Computed values

A (010) slab of FePd5 (~11 Å thick, outermost Pd replaced by Pt) was studied in HSE06, where its net spin moment equals 0.89 μB per atom.
Within r2SCAN, the (110) surface of FePt2Zn [P4/mmm] (3.9 Å film) is found to have a net spin moment of 0.93 μB per atom.
the VWGeSi3 (010) surface [Amm2] (6.8 Å thick film) was studied in r2SCAN, where its net spin moment equals 0.29 μB per atom.
the FePd2Ni5 (100) surface [I4/mmm] (5.5 Å thick film) was studied in HSE06, where its net spin moment equals 1.05 μB per atom.
Within HSE06, a (100) slab of LuFe4Ge2 (~10 Å thick, outermost Ge replaced by Si) is found to have a net spin moment of 1.48 μB per atom.
Within PBEsol, PtNi5 [P4/mmm] is found to have a net spin moment of 0.57 μB per atom.
Within HSE06, the Sr3MnN3 (0001) surface [P63/m] (7.8 Å thick film) is found to have a net spin moment of 0.10 μB per atom.
the CaCo2As2 (101) surface [I4/mmm] (3.7 Å thick film) was studied in PBEsol, where its net spin moment equals 0.00 μB per atom.
Within r2SCAN, the Ti2Cr2C3 (10-11) surface [R-3m] (12.7 Å thick film) is found to have a net spin moment of 0.48 μB per atom.
Within PBEsol, the Ti4CoZn3 (110) surface [P4/mmm] (4.3 Å thick film) is found to have a net spin moment of 0.38 μB per atom.
USbSe [P4/nmm] was studied in r2SCAN, where its net spin moment equals 0.93 μB per atom. Experiment gives it a saturation moment per atom of 0.56 μB (5 K, spontaneous moment from easy-axis magnetisation).
Within HSE06, FePd4Co2Pt2 [C2/m] is found to have a net spin moment of 1.12 μB per atom.
Within PBEsol, the FeCo4Ni8 (110) surface [C2/m] (9.5 Å thick film) is found to have a net spin moment of 1.15 μB per atom.
MnPtS2O8 [C2/m] was studied in r2SCAN (remark: doubtful: a missing or small moment may come from starting with too little spin, or none), where its net spin moment equals 0.42 μB per atom.
A (111) film of Pd2Ni6N (about 8 Å thick (on the ordered crystal's own axes), with Co for the outermost Ni) was studied in PBEsol, where its net spin moment equals 0.72 μB per atom.
Within HSE06, the (100) surface of Pt4Ni3Sn [I4/mmm] (5.8 Å film) (remark: doubtful: the cells may be in different spin or electronic states, so their differences needn't come from the stated change) is found to have a net spin moment of 0.47 μB per atom.
Fe2CoPtB2 [Fmm2] was studied in HISS (remark: doubtful: the run may have ended in a false, metastable or unconverged electronic or spin state), where its net spin moment equals 1.15 μB per atom.
Within HSE06, CsRbMn2Br6 [P-6m2] (remark: not the ground state) is found to have a net spin moment of 1.00 μB per atom.
the FeRhCu2 (100) surface [I-4m2] (5.5 Å thick film) was studied in HSE06, where its net spin moment equals 1.05 μB per atom.
the IrCo2Pt (100) surface [P4/nmm] (3.7 Å thick film) was studied in HSE06 (remark: doubtful: the result may owe much to the strain of another method's geometry), where its net spin moment equals 1.40 μB per atom.
NaLi3Mn2Br4Cl4 [Pm] was studied in HSE06, where its net spin moment equals 0.71 μB per atom.
Ca4Mg2Co3Rh [C2] was studied in PBEsol, where its net spin moment equals 0.25 μB per atom.
the CoPt2Cu4 (100) surface [Immm] (4.0 Å thick film) was studied in r²SCAN+rVV10, where its net spin moment equals 0.41 μB per atom.
A 2D form of VPtSe3Te [Pm] (layer number N = 1) was studied in r²SCAN+D3(BJ)+SOC, where its net spin moment equals 0.17 μB per atom.
Within PBEsol, the Mg2FeGa3 (10-10) surface [P63/mmc] (4.5 Å thick film) is found to have a net spin moment of 0.33 μB per atom.
the cobalt(II) tellurite (100) surface [Pnma] (12.0 Å thick film) was studied in HSE06 (remark: not the ground state), where its net spin moment equals 0.60 μB per atom.
Within r2SCAN, Co6BSn2 [Fm-3m] (remark: doubtful) is found to have a net spin moment of 0.40 μB per atom.
Within PBEsol, the Fe2NiAs (100) surface [I4/mmm] (7.0 Å thick film) is found to have a net spin moment of 1.27 μB per atom.
Within HISS, the MgMnF4 (001) surface [C2/c] (7.3 Å thick film) is found to have a net spin moment of 0.83 μB per atom.
FeGeOS [P212121] was studied in HISS, where its net spin moment equals 0.50 μB per atom.
the Y2MnAsO8 (100) surface [I-4m2] (7.1 Å thick film) was studied in HISS, where its net spin moment equals 0.17 μB per atom.
A (110) slab of Mn4FePtNi4 (≈9-Å-thick layer, indices in the ordered crystal's lattice basis) was studied in HSE06, where its net spin moment equals 2.39 μB per atom.